Calculated properties

Formula  Symmetry  System  Method  Result  measured
AgIn2AsTe2  I-4m2  -  r2SCAN+rVV10  net moment 0.00 μB/atom  -
SiO2  Cmcm  no spin  r2SCAN+rVV10  volume 13.7 Å³/atom  SiO2 (P3121): volume = 12.62 Å³/atom (diffraction)
monoclinic Cu20Fe2O13  C2, #5  -  LAK  theoretical excess of the least direct gap over the band gap in LAK 0.00 eV  -
orthorhombic Y6CrGe  Pmmn, #59  -  DFT-r2SCAN  net moment 0.70 μB/atom  -